crystal  space group  system  functional  remark  result  measured
hexagonal F6Mg2Sn  P-62m, hexagonal  -1% uniaxial strain along [0001]  DFT (PBEsol)  -  mean atomic volume 13 Å³/atom  -
tetragonal Ge2Se8SiSn  P-4, tetragonal  -  DFT (r2SCAN)  -  formation energy per atom -0.4 eV atom⁻¹  -
orthorhombic Cd2LaPt  Cmcm, orthorhombic  -  GAM  -  mean density of states in a window of roughly ±0.2 eV centred on EF 0.453 states/eV per atom  -
C5H4N2O2  P21/m  at 2 GPa  rVV10  -  mean atomic volume 9 Å³/atom  C5H4N2O2 (P21/m) at ambient pressure: volume 10.17 Å³/atom (293 K, diffraction)
hexagonal C2GaHgMn4  P-6m2, hexagonal  no spin  WC  doubtful: it includes the strain energy of another functional's geometry  total energy relative to the ferromagnetically initialized calculation 172.2 meV per Mn atom  -
monoclinic NiPd2Si4  C2/m, monoclinic  -1.6% uniaxial strain along [100]  DFT (r2SCAN)  -  largest Si–ligand distance in the first coordination shell 2.507 Å; mean lateral strain ε_lat 0.584 %  -
triclinic C4H5Br3O3  P-1, triclinic  at 6 GPa  N12-SX  -  calculated bandgap 4.5 eV  -
tetragonal MnPt6Zn  P4/mmm, tetragonal  -  LDA+SOC  -  magnetic moment 0.5 Bohr magnetons per atom  -
hexagonal C3Nb4Ti  P63/mmc, hexagonal  at 8 GPa  DFT (PBEsol)  -  mean density of states in a window of roughly ±0.4 eV centred on EF 0.657 states/eV per atom  -
rhombohedral Ag3As2CsRb2  R-3m, rhombohedral  -  TASK  -  electron effective mass 0.37 m0  -
trigonal Ag2BaMgO8P2  P-3, trigonal  -  DFT (r2SCAN)  -  electron effective mass 0.44 m0  -
tetragonal Ag2CoSiTe4  I-42m, tetragonal  +2.4% biaxial strain in the (001) plane, other dimensions held  hybrid DFT (HSE06)  -  largest atomic spin magnetic moment 2.542 Bohr magnetons  -
cubic Fe7InN2  Fm-3m, cubic  -  DFT (PBEsol)  -  softest optical mode frequency at q = 0 (negative if unstable) 96.31 1/cm  -
ilmenite MgO3Ti  -  -  DFT-LDA  -  calculated minimum direct energy gap 3.635 eV  band gap 3.7 eV (geikielite)
tetragonal AlMn3Ta2  P4/mmm, tetragonal  -  BLYP  -  mean density of states in a window of roughly ±0.2 eV centred on EF 1.133 states/eV per atom; spin polarisation near the Fermi level -72.79 %; largest atomic spin magnetic moment 1.238 Bohr magnetons  -
cubic CsCu2H4Rb  F-43m, cubic  -  hybrid DFT (HSE06)  -  calculated minimum direct energy gap 3.563 eV; directionally averaged hole effective mass (harmonic mean) 0.892 m0  -